DFT results

PBE+D3(BJ) gives As2Si3O9 (P6_3/m) an electron band mass of 1.61 m₀.

Experimentally, Rb2PtCl6 (Fm-3m) has a volume of 26.82 Å³/atom (diffraction). LDA predicts that vacancy-ordered double perovskite rubidium chloroplatinate has a mean atomic volume of 24 Å³/atom.